{"formula": "ordered Ba0.5Sr0.5Fe2O4", "sg": "Cmc21", "xc": "r2SCAN meta-GGA", "calculated direct gap Eg^dir [eV]": 2.62}
{"formula": "Mn2TlAsTe", "sg": "P4/nmm", "xc": "HSE06 hybrid DFT", "calculated direct gap Eg^dir [eV]": 0.54}
{"formula": "layered perovskite Li2La2Ti3O10", "xc": "HSE06 hybrid DFT", "calculated direct gap Eg^dir [eV]": 3.79, "observed": "band gap 3.64 eV (powder)"}
{"formula": "CaBe(CO3)2", "sg": "P-4", "xc": "HSE06 hybrid DFT", "calculated direct gap Eg^dir [eV]": 7.22, "ρ_calc [g/cm³]": 2.00}
{"formula": "Cs2HfF6", "sg": "P-3m1", "xc": "r2SCAN0", "calculated direct gap Eg^dir [eV]": 10.89, "ρ_calc [g/cm³]": 5.31, "energy relative to the most stable decomposition products [meV/atom]": -37}
{"formula": "(NH4)2B4O7·H2O", "sg": "C2", "xc": "HSE06 hybrid DFT", "calculated direct gap Eg^dir [eV]": 5.31}
{"formula": "K2NiAs2", "sg": "Cmcm", "xc": "PBE0", "calculated direct gap Eg^dir [eV]": 2.14, "ρ_calc [g/cm³]": 3.56}
{"formula": "rhombohedral BaTiO3", "xc": "HSE06 hybrid DFT", "calculated direct gap Eg^dir [eV]": 4.51, "ρ_calc [g/cm³]": 5.99, "energy relative to the most stable decomposition products [meV/atom]": -29, "observed": "BaTiO3 (phase not stated): density 5.9 g/cm³ (described as isotropic); BaTiO3 (tetragonal, P4mm): smallest direct gap 3.13 eV (single crystal, 298 K, from k^2 extrapolation, optical absorption edge)"}
{"formula": "BeZn2P2", "sg": "P42/nmc", "xc": "r2SCAN meta-GGA", "calculated direct gap Eg^dir [eV]": 1.08}
{"formula": "Ag2HgI4", "sg": "P-42m", "xc": "HSE06 hybrid DFT", "calculated direct gap Eg^dir [eV]": 2.03, "observed": "Ag2HgI4 (I-4): band gap 2.45 eV (nanostructure, diffuse reflectance)"}
{"formula": "LiCu3S2", "sg": "C2/m", "xc": "HSE06 hybrid DFT", "calculated direct gap Eg^dir [eV]": 1.41}
{"formula": "RbPdCrF6", "sg": "P42/mmc", "xc": "r2SCAN+U", "calculated direct gap Eg^dir [eV]": 2.23}
{"formula": "CsInO2", "sg": "R-3m", "xc": "r2SCAN+rVV10", "calculated direct gap Eg^dir [eV]": 2.78}
{"formula": "FrAlHBr3", "sg": "P21/c", "xc": "HSE06+D3", "calculated direct gap Eg^dir [eV]": 6.35, "calculated energy gap including spin-orbit interaction [eV]": 6.21, "ρ_calc [g/cm³]": 4.30, "energy relative to the most stable decomposition products [meV/atom]": 14}
{"formula": "NaIn2GaF6", "sg": "Fm-3m", "xc": "HSE06 hybrid DFT", "calculated direct gap Eg^dir [eV]": 4.08}
{"formula": "K4CrSe2Cl3", "sg": "P3m1", "xc": "r2SCAN+rVV10", "calculated direct gap Eg^dir [eV]": 1.20}